Simulation summary

Crystal & Space group & Case & experiment & Functional & Calculated band gap [eV] \\
\hline
HfSSe & No. 156 & 2D sheet, 4-layer & - & HSE06@PBE & 1.35 \\
SSb$_4$SeTe$_4$ & - & 2D sheet & - & HSE06 & 1.16 \\
AlB3N4 & P-6m2 & - & - & LDA & 3.19 \\
perovskite magnesium metagermanate & - & (001) surface, t$_{film}$ = 7.4 Å & bulk MgGeO3 (Pbca): optical gap 5.68 eV (polycrystal, 295 K, diffuse reflectance) & HSE06@PBE & 3.46 \\
2H-SSeW & - & 2D sheet, 2-layer & SSeW (P3m1): optical gap 1.9 eV (film, 1 layer, 0 K, photoluminescence) & WC & 0.97 \\
Ge$_2$NiZr & No. 31 & - & - & RPBE & 0.00 \\
wurtzite BeO & P63mc & (11-20) surface, 13.5 Å film & bulk BeO (wurtzite, P63mc): band gap 10.6 eV & PBE0@PBE & 8.37 \\
S$_4$Se$_2$W$_3$ & No. 8 & - & - & PBE+D3(BJ) & 0.88 \\